First-principles data

intermetallic LaZn (#221) was studied in vdW-DF-C09, where its V/N equals 25 Å3/atom. Experiment gives LaZn (Pm-3m) a volume of 26.37 Å³/atom (diffraction).

Within WC, LaH$_2$F (#191) is found to have a V/N of 17 Å3/atom.

Within GFN1-xTB (tight binding), Ti$_4$VCN$_4$ (#160) (+1.5% biaxial strain in the (0001) plane) is found to have a V/N of 9 Å3/atom.

NaBiTi2O6 (P4mm) (+1% biaxial strain in the (001) plane) was studied in SevenNet-l3i5+D3(BJ) (machine-learned potential), where its V/N equals 12 Å3/atom.

Within DFT (PBE), ordered Hf$_{0.5}$Zr$_{0.5}$GeO$_4$ (#82) (at 5 GPa) is found to have a V/N of 10 Å3/atom.

platinum thallium sulfide (Pt$_2$TlS$_3$) (#164) (-1.5% biaxial strain in the (0001) plane) was studied in SevenNet-l3i5 (machine-learned potential), where its V/N equals 23 Å3/atom.

Li2NiIn (F-43m) (-1.2% biaxial strain in the (111) plane) was studied in DFT (PBEsol), where its V/N equals 14 Å3/atom.

Within PET-OMat-S (machine-learned potential), palladium gold zinc germanide (PdAuZn$_2$Ge$_2$) (#160) is found to have a V/N of 19 Å3/atom.

Within DFT (PBEsol), intermetallic Au$_6$HgSn (#166) is found to have a V/N of 18 Å3/atom.

ordered SrHf$_{0.5}$Ti$_{0.5}$O$_3$ (#123) (at 12 GPa) was studied in DFT (PBE), where its V/N equals 12 Å3/atom.

Within MACE-MPA-0 (machine-learned potential), L12-ordered Fe$_3$Pt (-2.4% biaxial strain in the (001) plane) is found to have a V/N of 13 Å3/atom. In the lab, unstrained Fe3Pt (Pm-3m) shows a volume of 14.49 Å³/atom (diffraction).

Within vdW-DF2, potassium sodium telluride (K$_5$NaTe$_3$) (#189) is found to have a V/N of 44 Å3/atom.